First-principles data

When double perovskite Cs2NaFeCl6 in Fm-3m is calculated with DFT (r2SCAN), the cohesive energy per atom is 3.34 eV per atom. We ran HSEsol on orthorhombic SiSe2 in Ibam and found that its cell volume per atom is 30 Å³/atom. Experiment gives it a volume of 28.28 Å³/atom (diffraction). We ran r2SCAN with its own U and V on MnPSe3 in R-3 (on the r2SCAN+rVV10 structure) and found that its spin moment per Mn atom is 4.59 μ_B. When MnPSe3 (R-3) is measured, the ordered moment is 4.74 μB (for Mn, 4.2 K, neutron powder diffraction). When monoclinic MgWO₄ (at the r2SCAN geometry) is calculated with an optimally tuned hybrid with spin-orbit coupling, the computed electronic band gap is 5.5 eV. Experimentally, it has a band gap of 4.95 eV (77 K, excitation threshold of thermally stimulated luminescence). We ran r2SCAN+D4 on Cu3Au-type Pd₃Sn and found that its enthalpy of formation is -0.5 eV per atom. When Na₂SO₃ in P3̄ is calculated with DFT (r2SCAN), the enthalpy of formation is -1.8 eV per atom. In the lab, Na2SO3 (P-3) shows a formation enthalpy of -261.2 kcal/mol (291 K). We ran AM05 on KSb₅S₈ in Pc and found that its lattice constant a is 8.441 Å, its b is 19.431 Å, its unit cell dimension c is 12.227 Å and its β is 132.93 °. We ran hybrid DFT (HSE06) on CsCl-type LuPd in Pm3̄m and found that its magnetic moment per atom is 0.0 μB/atom. When KIn(TeO₃)₂ in Pnma is calculated with r2SCAN+D4, the enthalpy of formation is -1.5 eV per atom. We ran vdW-DF-cx on orthorhombic Al₂W₃O₁₂ and found that its computed electronic band gap is 4.5 eV. We ran B3LYP on KAg₂PS₄ in I4̄2m and found that its lattice constant a is 6.679 Å and its unit cell dimension c is 8.862 Å. Measurements on it find a = 6.647, c = 8.169 Å (diffraction). When LiBaB9O15 in R-3c is calculated with LAK, the computed electronic band gap is 5.8 eV. We ran SCAN on spinel ZnMn₂O₄ and found that its lattice constant a is 5.694 Å and its unit cell dimension c is 9.222 Å. Experimentally, it has a = 5.74, c = 9.15 Å (hetaerolite). When zinc-blende BeS in F4̄3m (at the r2SCAN geometry) is calculated with G₀W₀@r2SCAN, the computed direct band gap is 7.66 eV. We ran DFT (r2SCAN) on beta-FeSe in P4/nmm and found that its cohesive energy per atom is 4.01 eV per atom. In experiments on it, the cohesive energy is 707 kJ/mol, or 3.66 eV per atom (heats of formation). We ran OFR2 on cubanite (CuFe₂S₃) in Pnma and found that its computed electronic band gap is 0.4 eV. When CdSiP₂ chalcopyrite is calculated with HSE06+D3, the isotropic shear modulus is 43.7 GPa, the polycrystalline elastic modulus E is 113 GPa, the ν (polycrystalline) is 0.295, the elastic stiffness coefficient c11 is 137 GPa, the elastic stiffness coefficient c12 is 67.6 GPa and the elastic stiffness coefficient c13 is 75.0 GPa. When alpha-B₆O is calculated with PBE0, the lattice constant a is 5.358 Å and the unit cell dimension c is 12.260 Å. In the lab, B6O (R-3m) shows a = 5.37, c = 12.31 Å (rhombohedral, hexagonal axes). When Li₂MoO₃(TeO₃) in P2₁/c is calculated with revPBE+D3, the cell volume per atom is 12 Å³/atom. In experiments on Li2MoO3(TeO3) (P21/c), the volume is 12.17 Å³/atom (293 K, diffraction). We ran PET-OMat (a learned potential that was trained on PBE), at its own relaxed structure and not DFT's on body-centered tetragonal NbO₂ in I4₁/a and found that its enthalpy of formation is -2.4 eV per atom. In the lab, it shows a formation enthalpy of -795 kJ/mol, or -2.747 eV/atom (298 K). When ZnS₂ in Pa3̄ (at the r2SCAN geometry) is calculated with HISS, the computed direct band gap is 3.40 eV. We ran BEEF-vdW on NaCl-type LaN and found that its enthalpy of formation is -1.3 eV per atom. As measured, it has a formation enthalpy of -316.9 kJ/mol, or -1.642 eV/atom (powder, 298 K, oxide melt solution calorimetry). We ran DFT (r2SCAN) on GdNi in Cmcm and found that its lattice constant a is 3.781 Å, its b is 10.384 Å and its unit cell dimension c is 4.153 Å. In the lab, it shows a = 3.764, b = 10.329, c = 4.242 Å (diffraction, on the paper's own axes). We ran hybrid DFT (HSE06) on BaLa₂In₂Se₇ in Pbam and found that its computed direct band gap is 1.61 eV.